{"compound": "Ag3AuTe2", "space_group": "Ibam", "method": "HSE06", "calculated band gap in the presence of spin-orbit coupling [eV]": 0.00, "experiment": "Ag3AuTe2 (cubic petzite, I4132): band gap 0.58 eV (powder, 300 K, UV-Vis-NIR diffuse reflectance)"}